Simulation summary

r²SCAN gives Ga2Si2O7 (space group C2/c) a volume of 11.0 Å³ per atom. r2SCAN+rVV10 predicts that rock-salt praseodymium arsenide has a volume of 27.9 Å³ per atom. In experiments on it, the volume is 26.96 Å³/atom (diffraction). r²SCAN predicts that Sc<sub>2</sub>SiS (space group I4<sub>1</sub>/amd) has a volume of 19.2 Å³ per atom. r2SCAN+rVV10 gives IrPSe (space group P2<sub>1</sub>3) a volume of 16.4 Å³ per atom. r²SCAN gives Heusler Ru<sub>2</sub>TiAl (space group Fm-3m) a volume of 13.9 Å³ per atom. HSE06 gives Cu2OF2 (space group C2/c) a volume of 11.4 Å³ per atom. r²SCAN gives CaInSn (space group P6<sub>3</sub>mc) a volume of 29.7 Å³ per atom. r²SCAN gives alpha-NaVO3 (space group C2/c) a volume of 13.8 Å³ per atom. As measured, NaVO3 (Cc) has a volume of 13.74 Å³/atom (diffraction). r²SCAN gives LiNbIr<sub>6</sub> (space group P-6m2) a volume of 14.3 Å³ per atom. r²SCAN predicts that Mn<sub>3</sub>SnGe<sub>2</sub> (space group P6/mmm) has a volume of 17.1 Å³ per atom. r2SCAN+U predicts that Lu2CrSbO7 (space group C2/c) has a volume of 11.7 Å³ per atom. r²SCAN predicts that Ti<sub>4</sub>GeB<sub>4</sub>N (space group P-6m2) has a volume of 10.2 Å³ per atom. r²SCAN predicts that Ta<sub>3</sub>Nb<sub>3</sub>Sn<sub>2</sub> (space group Pmm2) has a volume of 18.6 Å³ per atom. r²SCAN predicts that GeTe2 (space group Fdd2) has a volume of 38.2 Å³ per atom. r²SCAN gives Ca<sub>6</sub>CBi<sub>2</sub> (space group Fm-3m) a volume of 28.8 Å³ per atom. r²SCAN predicts that sillimanite (Al<sub>2</sub>SiO<sub>5</sub>) has a volume of 10.4 Å³ per atom. Measurements on Al2SiO5 (Pnma) find a volume of 10.35 Å³/atom (diffraction).